Within r2SCAN, MnNdOP (P4/nmm, no. 129) is found to have a cell volume per atom of 18 Å^3/atom. AsO5Sb (P2_12_12_1, no. 19) was studied in r2SCAN+rVV10, where its cell volume per atom equals 14 Å^3/atom. Experiment gives it a volume of 14.04 Å³/atom (diffraction).